First-principles data

Rb8Mn4F19 (space group P4mm) was studied in r2SCAN+U, where its largest atomic magnetic moment equals 4.17 μB, its μ$_{0M}$ equals 0.14 T and its FM stabilisation energy against the most favourable competing order equals -40 meV per magnetic atom.

Within r²SCAN, the thorium iridium silicide ThIr$_3$Si$_2$ (space group Imma, no. 74) is found to have a total magnetic moment per atom of 0.05 μB per atom.

Within r2SCAN fit to orders, ZnMn2O3 (space group P-4m2) (transition: Néel) is found to have a paramagnetic Curie temperature θ$_p$ by total-energy mapping of magnetic orders of -1551 K and a magnon bandwidth from energy mapping of 94 meV.

Within HSE, V$_2$AlBO$_8$ (space group I$\bar{4}$, no. 82) is found to have a theoretical direct band gap of 4.81 eV.

iron gallium telluride (space group P6$_3$/mmc, no. 194) was studied in r2SCAN+rVV10, where its formation enthalpy equals -0.10 eV atom⁻¹.

AgSr2O3 (space group Immm) was studied in r²SCAN, where its total magnetic moment per atom equals 0.00 μB per atom.

the lithium yttrium selenide LiYSe$_2$ (space group R$\bar{3}$m, no. 166) was studied in HSE, where its total magnetic moment per atom equals 0.00 μB per atom.

Within GGA-PBE, FeKSi$_2$O$_6$ (space group Fdd2, no. 43) is found to have a volume of 16.5 Å3/atom.

Within r²SCAN, the yttrium mercury sulfide Y$_2$HgS$_4$ (space group Fd$\bar{3}$m, no. 227) is found to have a formation enthalpy of -1.77 eV atom⁻¹.

Within HSE, CaSm2BeO5 (space group Pnma) (remark: 4f moments left out) is found to have a total magnetic moment per atom of 0.00 μB per atom.

the Sc-Mn-Co-Ga compound Sc$_{10}$Mn$_3$Co$_8$Ga$_3$ (space group R$\bar{3}$m, no. 166) was studied in r²SCAN, where its density equals 5.78 g cm⁻³, its formation energy ΔE$_{cp}$ relative to the most competing phases equals 182 meV atom⁻¹, its cohesive energy per atom equals 4.22 eV atom⁻¹ and its total DOS at the Fermi energy equals 0.44 per eV per atom.

cubic Cs2NaAlF6 (space group Fm-3m) was studied in GGA-PBE, where its volume equals 16.8 Å3/atom. Experiment gives Cs2NaAlF6 (R-3m) a volume of 16.46 Å³/atom (diffraction).

NiWO4 (space group P2/c) was studied in GGA-PBE, where its volume equals 10.8 Å3/atom. Experimentally, NiWO4 (P2/c) has a volume of 10.65 Å³/atom (diffraction).

Within GGA-PBE, the potassium scandium selenide KScSe$_2$ (space group R$\bar{3}$m, no. 166) is found to have a density of 3.78 g cm⁻³ and a cohesive energy per atom of 4.18 eV atom⁻¹.

Within r²SCAN, tricalcium divanadate (space group C2/m, no. 12) is found to have a density of 3.46 g cm⁻³, a formation energy ΔE$_{cp}$ relative to the most competing phases of 0 meV atom⁻¹ and a cohesive energy per atom of 6.02 eV atom⁻¹. As measured, Ca3V2O8 (R3c) has a density of 3.177 g/cm³ (X-ray density).

Within r2SCAN+U, the manganese fluoride Mn$_2$F$_3$ (space group P$\bar{3}$m1, no. 164) is found to have a formation enthalpy of -2.50 eV atom⁻¹.

Within G0W0 from r2SCAN, the silver manganese oxide AgMnO$_2$ (space group C2/m, no. 12) (start: r²SCAN) is found to have a r2SCAN+G0W0 band gap of 1.72 eV, a minimum spin-conserving direct band gap (r2SCAN+G0W0) of 1.86 eV, a CBM exchange splitting ΔE$_{ex}$ (G₀W₀/r²SCAN) of 0.00 eV and a valence band edge spin splitting (G0W0 on r2SCAN) of 0.00 eV. In experiments on it, the band gap is 1.43 eV (powder, indirect optical transition).

gallium oxide chloride (space group Pca2$_1$, no. 29) was studied in an optimally tuned hybrid (PBE-based, with a spin-orbit correction), where its theoretical energy difference ΔE$_g$ between the smallest direct and fundamental band gaps using the optimally tuned (OT) hybrid equals 0.00 eV.

Within r²SCAN, the Y-Co-Sn compound YCo$_2$Sn (space group Fm$\bar{3}$m, no. 225) is found to have a density of 7.95 g cm⁻³, a formation energy ΔE$_{cp}$ relative to the most competing phases of 197 meV atom⁻¹, a cohesive energy per atom of 4.44 eV atom⁻¹ and a total DOS at the Fermi energy of 0.27 per eV per atom.

Within r²SCAN, Sc2IrIn (space group Fm-3m) is found to have a volume of 19.1 Å3/atom.

Within r²SCAN, Pb3W2Tc2O13 (space group P1) is found to have a largest atomic magnetic moment of 1.50 μB, a μ$_{0M}$ of 0.00 T and a FM stabilisation energy against the most favourable competing order of -46 meV per magnetic atom.

aluminum orthovanadate (space group P$\bar{1}$, no. 2) (element: Li) was studied in r²SCAN, where its V$_{avg}$ for Li intercalation equals 1.75 V and its gravimetric capacity when filled with Li equals 62 mAh/g.

Within r²SCAN, the copper aluminum fluoride CuAlF$_5$ (space group P2/m, no. 10) is found to have a density of 3.78 g cm⁻³ and a cohesive energy per atom of 4.67 eV atom⁻¹.

Within r²SCAN, the calcium europium vanadium oxide Ca$_2$EuVO$_6$ (space group R$\bar{3}$, no. 148) is found to have a total magnetic moment per atom of 0.60 μB per atom.